Simulation summary

Ti₆Ge₅ (Ibam, #72)
functional: DFT-r2SCAN
mean formation energy of a set of vacancies: 1.48 eV

Y5Tl2Bi2 (Cmce)
functional: r2SCAN+rVV10
formation enthalpy: -0.81 eV per atom

NbRhGe (Pnma), (210) surface
functional: DFT-r2SCAN
surface energy: 2.00 J/m^2

InHo₂ (P6₃/mmc, #194)
functional: DFT-r2SCAN
average volume per atom: 27.4 Å³ per atom
lab value: volume 26.87 Å³/atom (diffraction)